Computed values

TiTe [I41md], on the lattice of HfTe
functional: rev-vdW-DF2
frequency of the lowest Γ-point optical mode (negative values denote imaginary frequencies): 96.49 1/cm

wurtzite MgSe [P63mc], +0.75% uniaxial strain along [11-20]
functional: DFT (r2SCAN)
unit-cell parameter a: 4.214 Å
cell length c: 6.792 Å
D_calc: 3.267 g cm⁻³
mean nearest-neighbor separation: 2.571 Å
shortest Se–neighbor distance in the first coordination shell: 2.571 Å
distance from Se to its farthest first-shell neighbor: 2.578 Å
measured: unstrained MgSe (cubic): density 4.2 g/cm³; unstrained MgSe (hexagonal, P63mc): a = 4.145, c = 6.723 Å

LaMg [Cmcm]
functional: SG4
remark: without LO-TO splitting
highest optical phonon frequency at Γ: 248 1/cm

CsKSbF6 [P3m1], on the lattice of CsKBiF6
functional: DFT (r2SCAN)
remark: without LO-TO splitting
highest optical phonon frequency at Γ: 500 1/cm

RhIr2Al3 [P4/mmm]
functional: rSCAN
density of states N(E) averaged over approximately EF ± 0.2 eV: 0.212 states/eV per atom

Ge5SSe2Te2 [R3m]
functional: DFT (r2SCAN)
E_form: -0.10 eV/atom

InGa2AlAs4 [I-42m]
functional: DFT (r2SCAN)
frequency of the lowest Γ-point optical mode (negative values denote imaginary frequencies): 73.39 1/cm

LaRhAs [P63/mmc]
functional: DFT (r2SCAN)
frequency of the lowest Γ-point optical mode (negative values denote imaginary frequencies): 45.30 1/cm

Nb2RuNi [P4/mmm]
functional: RPA@r2SCAN
E_form: -0.17 eV/atom

AlSb, -3.6% biaxial strain in the (001) plane
functional: DFT (r2SCAN)
volume per atom: 28.4 Å³ per atom
measured: unstrained AlSb (F-43m): volume 28.86 Å³/atom (diffraction)

Cs3RbAs4H4 [P1], at 1 GPa
functional: MACE-MPA-0+D3(BJ) (machine-learned potential)
frequency of the lowest Γ-point optical mode (negative values denote imaginary frequencies): 42.67 1/cm

Be2Si2N3Sb [C2]
functional: DFT (r2SCAN)
volume per atom: 13.8 Å³ per atom

WTaSi2C4 [P3m1]
functional: DFT (PBEsol)
volume per atom: 11.7 Å³ per atom

Rb2SCl4IBr [I4mm]
functional: r2SCAN+SOC
volume per atom: 30.7 Å³ per atom

YScGa [P4/nmm], on the lattice of YScSn
functional: DFT (r2SCAN)
c-axis resistivity–mean free path product: 31.93 10⁻¹⁶ Ω m²

H2InI5 [P1]
functional: r2SCAN+D3(BJ)+SOC
volume per atom: 36.3 Å³ per atom